Simulation summary

- Co$_2$RhNi$_2$Al$_5$ (Amm2), -1% equibiaxial strain in (010): r²SCAN lattice constant a 2.818 Å, b-axis length 4.109 Å, c-axis lattice parameter 20.25 Å, density 6.701 g/cm^3, mean nearest-neighbor separation 2.442 Å, shortest Rh–neighbor distance in the first coordination shell 2.491 Å
- La5Sc3Sb8 (R-3m): PET-OMAD-S+D3(BJ) (machine-learned potential) heat of formation -1.02 eV per atom
- MgCdY$_6$Al$_4$ (P4/mmm): GGA-PBEsol heat of formation -0.38 eV per atom
- Y6NiGe2 (P-62m), +1% biaxial strain in the (10-10) plane: HISS calculated band-gap energy 0.00 eV
- RuC (Immm), on the lattice of RuB: r2SCAN+SOC near-Fermi-level density of states (DOS, window half-width ≈ 0.2 eV) 0.793 states/eV per atom, average Fermi velocity 3.453 10⁵ m/s
- AgCuInGaSe$_4$ (I$\bar{4}$): HSE cell volume per atom 25.0 A^3/atom
- PuGa3 (Pm-3m): GGA-PBEsol cell volume per atom 18.4 A^3/atom
- C$_2$H$_6$Cl$_5$TaTe (Cmc2$_1$), at p = 1 GPa: r2SCAN+D3(BJ) calculated lowest direct band-gap energy E$_{dir}$ 1.988 eV
- Cu$_2$HgSiS$_4$ (I$\bar{4}$2m), at p = 2 GPa: r²SCAN m$_h$* (harmonic average over directions) 0.470 m_e
- WC-type tantalum carbide: GGA-PBEsol Debye temperature from elastic wave velocities 477.0 K; vs experiment: TaC (Fm-3m): Debye temperature 616 K (calorimetric, per gram-atom basis, average or preferred value, low-temperature heat capacity)
- Ta$_3$MoCo$_3$Al (P$\bar{6}$m2): r²SCAN cell volume per atom 14.6 A^3/atom
- B2 NiMn (Pm-3m), +1% uniaxial strain along [001]: GGA-PBEsol cell volume per atom 11.8 A^3/atom; vs experiment: unstrained NiMn (Pm-3m): volume 13.23 Å³/atom (diffraction)
- Mn$_2$CoSi (F$\bar{4}$3m), with the lattice vectors of Mn$_2$CoZn: SOGGA (remark: doubtful) near-Fermi-level density of states (DOS, window half-width ≈ 0.2 eV) 0.799 states/eV per atom, average Fermi velocity 1.304 10⁵ m/s, spin polarization around the Fermi energy 97.45 %, max. atomic spin moment m$_s$ 2.772 Bohr magnetons
- Zr$_4$Pt$_2$NiPd (P1): r2SCAN+rVV10 near-Fermi-level density of states (DOS, window half-width ≈ 0.4 eV) 0.745 states/eV per atom
- C$_{17}$H$_{22}$B$_{10}$ (P$\bar{1}$): r2SCAN+D3(BJ)-ATM cell volume per atom 9.2 A^3/atom; vs experiment: volume 9.63 Å³/atom (293 K, diffraction)
- Co3Ni9O16 (P-4m2): r²SCAN max. atomic spin moment m$_s$ 2.920 Bohr magnetons
- V$_3$NbHf$_2$N$_6$ (P3m1): r²SCAN cell volume per atom 10.1 A^3/atom
- K$_2$MgCoH$_6$ (P$\bar{3}$m1): AM05 near-Fermi-level density of states (DOS, window half-width ≈ 0.2 eV) 0.298 states/eV per atom
- C$_6$H$_8$N$_2$ (P2$_1$/c): rVV10 cell volume per atom 8.6 A^3/atom; vs experiment: volume 9.54 Å³/atom (183 K, diffraction)
- Sr$_2$ZnNSb (P2$_1$/m): GGA-PBEsol m$_e$* 0.60 m_e
- HgZn6Se7 (R3m): HSE Debye temperature from elastic wave velocities 249.5 K
- In4GaSb2As3 (Cm), -1% biaxial strain in the (100) plane: r²SCAN E$_{strain}$ 2.066 meV atom⁻¹, mean biaxial stress (tension positive) -1.089 GPa
- HfPd5 (Cmmm): HSE calculated band-gap energy 0.00 eV
- Ag$_2$TeI$_6$ (R$\bar{3}$): r2SCAN+D3(BJ) cell volume per atom 35.7 A^3/atom